Calculated properties

* UAu$_2$Al$_2$ [#67]: GGA-PBEsol (remark: not the ground state) unit-cell edge length a 5.991 Å, b-axis length 6.087 Å, lattice constant c 10.47 Å
* monoclinic NiWO$_4$: HSE (remark: not the ground state) unit-cell edge length a 4.614 Å, b-axis length 5.675 Å, lattice constant c 4.902 Å; vs lab value: a = 4.599, b = 5.661, c = 4.907 Å (powder, on the paper's own axes)
* corundum-type In$_2$O$_3$ [#167], lutetium on the indium site (Lu$_{\mathrm{In}}$), 1 in every 12 substituted: r²SCAN unit-cell edge length a 5.529 Å, lattice constant c 14.63 Å, avg. dopant–NN distance (6 neighbors) 2.234 Å, lattice volume change on a per-atom basis 0.646 %
* In$_8$P$_4$As$_3$Sb [#8]: r²SCAN unit-cell edge length a 28.12 Å, b-axis length 4.287 Å, lattice constant c 7.422 Å
* LaSbP$_2$ [#8]: r²SCAN unit-cell edge length a 11.37 Å, b-axis length 4.005 Å, lattice constant c 4.355 Å, ρ$_{calc}$ 5.405 g/cm^3, mean distance to the closest neighbouring atom 2.649 Å, interaxial angle β in the conventional cell 91.52 deg
* Ga$_4$BAs$_5$ [#160], aluminum on the boron site (Al$_{\mathrm{B}}$), 1 in every 4 substituted: r²SCAN unit-cell edge length a 3.927 Å, lattice constant c 48.02 Å, avg. dopant–NN distance (4 neighbors) 2.499 Å, lattice volume change on a per-atom basis 2.002 %
* PtTe [#166]: r2SCAN+D3(BJ) unit-cell edge length a 3.963 Å, lattice constant c 20.10 Å; vs lab value: a = 3.963, c = 19.983 Å (ZrCl type, monoclinic structure described in idealised rhombohedral symmetry, hexagonal axes)
* Fe7InN2 [Fm-3m]: r²SCAN unit-cell edge length a 7.691 Å